Within PET-OMAD-S (machine-learned potential), B1 In2 N4 Y1 [I4/mmm, #139] is found to have an E_f of -0.10 eV atom⁻¹.

When Ca1 Cd1 Sn1 (P-62m) is measured, a = 7.632, c = 4.7 Å. Within LDA, Ca1 Cd1 Sn1 [P-62m, #189] is found to have a cell parameter a of 7.452 Å, a c-axis length of 4.565 Å, a D_calc of 6.154 g/cm³, a mean NN distance of 2.966 Å, a shortest Sn nearest-neighbour distance of 2.842 Å and a maximum distance from Sn to its first-shell neighbors of 3.184 Å.